In the lab, ZnO (P63mc) shows a volume of 11.90 Å³/atom (298 K, diffraction). According to MS2, ZnO has a volume of 11.8 Å^3/atom.
At the vdW-DF-cx level, 1T-TiSe2 (remark: without LO-TO splitting) shows a highest-frequency Γ mode without LO–TO splitting of 305 1/cm.
In experiments on ZnSiP2 (I-42d), the formation enthalpy is -123.9 kJ/mol. At the r2SCANh level, chalcopyrite ZnSiP2 [I-42d] shows a formation energy of -0.42 eV per atom.
In the lab, SnS2 (P-3m1) shows a band gap of 2.48 eV (2H polytype, hexagonal layered, single crystal, 0 K, FTIR optical absorption). According to HSE06+D3, 2H-SnS2 has a calculated E_gap of 2.19 eV.